Simulation summary

MgAg (P4/mmm), Cd_Ag, (001)-oriented, in-plane biaxial strain of +1.5%, 1 of 16 sites doped by DFT-PBE => substitution energy 0.3 eV
ScInN2 (P3m1) by DFT-PBEsol => cell volume per atom 15 Å³ per atom
YInGaAlN4 (Cm) by DFT-PBE (remark: doubtful: it includes the strain energy of another functional's geometry) => ΔE_mix vs. Cm In2GaAlN4 and Cm Y2GaAlN4 6.635 meV atom⁻¹
Hf2ZrTi2N5 (C2/m), Nb_Ti, 1/6 substitution by DFT-r2SCAN => unit-cell edge length a 9.935 Å, b-axis length 4.448 Å, lattice constant c 7.030 Å, ⟨d⟩ from the doped site to its 6 NNs 2.278 Å, relative change in volume per atom 0.675 %
rock-salt LaSe (110) (Fm-3m), 8.5 Å thin film by DFT (LDA) => work function 2.8 eV
TiNbO4 (100) (I-4m2), 3.9 Å thin film by CHGNet 0.3.0 (machine-learned potential) => surface energy γ 0.4 J m⁻²
MnNi4 (I4/mmm), (110) surface, 3.4 Å film by vdW-DF (remark: doubtful) => work function 4.6 eV
Al2NP (11-20) (P3m1), 5.2 Å thin film by DFT (LDA) => electron affinity (EA) 4.1 eV
SnPtSSe3 (C2/m) by LAK (remark: doubtful: it includes the strain energy of another functional's geometry) => enthalpy of formation -0.4 eV atom⁻¹
Li2ClBr (11-20) (P3m1), 4.0 Å thin film by DFT-PBEsol => electron affinity (EA) 1.9 eV
PtFe3, (111)-cut slab, ~8 Å thick, outermost Pt replaced by Ni by DFT-r2SCAN => net magnetic moment μ 2.3 μB per atom
Hg4Te3Se (P-43m) by DFT-HSE06 (remark: doubtful: it includes the strain energy of another functional's geometry) => ΔE_mix vs. F-43m HgTe and F-43m HgSe 7.730 meV atom⁻¹
NaBaP (P-62m), (10-10) surface, 20.4 Å film by DFT-PBE => electron affinity (EA) 1.8 eV
W14TaMo (I-42m) by EAM (force field) => cell volume per atom 17 Å³ per atom
beta-KBiS2 (11-20), 10.2 Å thin film by DFT-r2SCAN => calculated energy gap 1.4 eV [measured: bulk KBiS2 (R-3m): band gap 1.55 eV (powder, diffuse reflectance)]
SnBi2Se2S (Imm2) by DFT-PBE => enthalpy of formation -0.2 eV atom⁻¹
AlAs (110), 16.2 Å thin film by RPBE => IP 5.1 eV [measured: AlAs (F-43m): ionisation energy 6 eV]
HfZr2Se6 (R-3) by DFT (LDA) (remark: doubtful: it includes the strain energy of another functional's geometry) => enthalpy of formation -1.3 eV atom⁻¹
MgZnO2 (11-20) (R3m), 4.9 Å thin film by HSEsol => calculated lowest direct band-gap energy E_dir 3.700 eV [measured: MgZnO2 (alloy, P63mc): band gap 4.5 eV (film)]
TiNbSi4 (F222), (110) surface, 6.2 Å film by DFT (LDA) (remark: doubtful: it includes the strain energy of another functional's geometry) => surface energy γ 2.8 J m⁻²
ZrRuN2 (R-3m) by DFT-PBEsol => cell volume per atom 10 Å³ per atom
Sn2GeSSe5, Sb_Sn (next to 2 S and 4 Se) in a sheet, 1/6 substitution by DFT-r2SCAN => substitution energy 0.9 eV
Nb4C3N2 (C2/m) by DFT-PBEsol => electronic density of states near the Fermi level (within about 0.4 eV) 0.232 states/eV per atom
tetragonal ZrO2 by DFT-HSE06 => calculated energy gap 5.7 eV [measured: band gap 5.8 eV (tetragonal)]
wurtzite CuCl (11-20), 7.4 Å thin film by DFT-PBEsol => electron affinity (EA) 4.0 eV
AgInSn (11-20) (P3m1), 3.5 Å thin film by r2SCAN+D3(BJ) => electronic density of states near the Fermi level (within about 0.2 eV) 0.737 states/eV per atom
TiTaSi2 (R-3m), (11-20) surface, 7.2 Å film by DFT-r2SCAN => work function 4.6 eV
In9AlGa2N12 (P31m) by DFT-PBEsol => cell volume per atom 14 Å³ per atom
Mo2S3Se, two-dimensional structure by WC => directionally averaged hole effective mass (harmonic mean) 2.497 m0
Zr3Se2S4 (P-1) by PBE+D3(BJ) => cell volume per atom 23 Å³ per atom
MoWCr2Si8 (P-1) by r2SCAN+rVV10 => electronic density of states near the Fermi level (within about 0.4 eV) 0.112 states/eV per atom, ΔE_mix vs. C2/m WCrSi4 and C2/m MoCrSi4 -0.309 meV atom⁻¹
PdSeO3, V_Se (q = 0) in a sheet, 20-atom host supercell by DFT-PBE => M_tot per cell 2 μ_B, largest on-site spin moment 0.316 μ_B